Within DFT-HSE06, BaIn5 (space group No. 191) (remark: without LO-TO splitting) is found to have a top zone-centre optical mode of 126 cm⁻¹.

Within DFT-r2SCAN, MoAl (space group Fd-3m) (remark: without LO-TO splitting) is found to have a top zone-centre optical mode of 363 cm⁻¹.

Li2AgAuHfS4 (space group No. 23) was studied in PET-OMAD-S+D3(BJ) (machine-learned potential) (remark: without LO-TO splitting), where its top zone-centre optical mode equals 467 cm⁻¹.

BaCdCu2P2 (space group P-3m1) (on the lattice of BaMgCu2P2) was studied in DFT-HSE06 (remark: without LO-TO splitting), where its top zone-centre optical mode equals 255 cm⁻¹.

LuLaO2 (space group R-3m) was studied in SevenNet-l3i5 (machine-learned potential) (remark: without LO-TO splitting), where its top zone-centre optical mode equals 498 cm⁻¹.

TiZrSSe3 (space group P3m1) (on the lattice of TiPtSSe3) was studied in r2SCAN+rVV10 (remark: without LO-TO splitting), where its top zone-centre optical mode equals 349 cm⁻¹.

Within SevenNet-l3i5 (machine-learned potential), SrFe2S4 (space group I4/m) (remark: without LO-TO splitting) is found to have a top zone-centre optical mode of 467 cm⁻¹.

Within DFT-HSE06, LuNi2Si2 (space group No. 139) (remark: without LO-TO splitting) is found to have a top zone-centre optical mode of 418 cm⁻¹.

Within DFT-r2SCAN, 8H-zinc sulphide (at p = 3 GPa) (remark: without LO-TO splitting) is found to have a top zone-centre optical mode of 356 cm⁻¹. Experimentally, ZnS (F-43m) at ambient pressure has a highest zone-centre phonon of 278 cm⁻¹ (at 16 K, by Raman scattering).

Within DFT-r2SCAN, CuSiBiS (space group R3m) (remark: without LO-TO splitting) is found to have a top zone-centre optical mode of 520 cm⁻¹.

Within DFT-PBEsol, Cs2KAt3 (space group P-3m1) (remark: without LO-TO splitting) is found to have a top zone-centre optical mode of 101 cm⁻¹.

Within DFT-PBEsol, In7PAs6 (space group No. 160) (remark: without LO-TO splitting) is found to have a top zone-centre optical mode of 309 cm⁻¹.

Ba2CuO3 (space group Immm) was studied in HISS (remark: without LO-TO splitting), where its top zone-centre optical mode equals 483 cm⁻¹.

Mg2SrWO6 (space group C2/m) was studied in PET-MAD-S 1.6 (machine-learned potential) (remark: without LO-TO splitting), where its top zone-centre optical mode equals 867 cm⁻¹.

YLuTa2O8 (space group No. 5) was studied in r2SCAN+D3(BJ) (remark: without LO-TO splitting), where its top zone-centre optical mode equals 827 cm⁻¹.

NbMo3Al4 (space group No. 6) was studied in DFT-HSE06 (remark: without LO-TO splitting), where its top zone-centre optical mode equals 376 cm⁻¹.

Within DFT-PBEsol, NaHTe (space group No. 11) (remark: without LO-TO splitting) is found to have a top zone-centre optical mode of 1949 cm⁻¹.

Within SevenNet-0 (machine-learned potential), In4AsBi3 (space group No. 215) (in the unit cell of Ga4AsBi3) (remark: without LO-TO splitting) is found to have a top zone-centre optical mode of 225 cm⁻¹.

CdSnAsSb (space group No. 160) was studied in HSE12 (remark: without LO-TO splitting), where its top zone-centre optical mode equals 237 cm⁻¹.

Within rVV10, carbon (space group No. 166) (remark: doubtful: the k-mesh, or the interpolation on it, may be too coarse; without LO-TO splitting) is found to have a top zone-centre optical mode of 1552 cm⁻¹. When C (diamond, Fd-3m) is measured, the highest zone-centre phonon is 1332 cm⁻¹ (single crystal, T2g, Raman).

Within MACE-MPA-0 (machine-learned potential), VPd (space group No. 51) (remark: without LO-TO splitting) is found to have a top zone-centre optical mode of 198 cm⁻¹.

HfNiBi (space group No. 216) (+3% equibiaxial strain in (110), other strain components zero) was studied in DFT-r2SCAN (remark: without LO-TO splitting), where its top zone-centre optical mode equals 170 cm⁻¹.

Within SevenNet-0 (machine-learned potential), ordered Cs0.5Li0.5S (space group No. 44) (remark: without LO-TO splitting) is found to have a top zone-centre optical mode of 503 cm⁻¹.

Within PET-OMat-S (machine-learned potential), TiRu2NiAl2 (space group No. 65) (in the unit cell of TiRu2RhAl2) (remark: without LO-TO splitting) is found to have a top zone-centre optical mode of 320 cm⁻¹.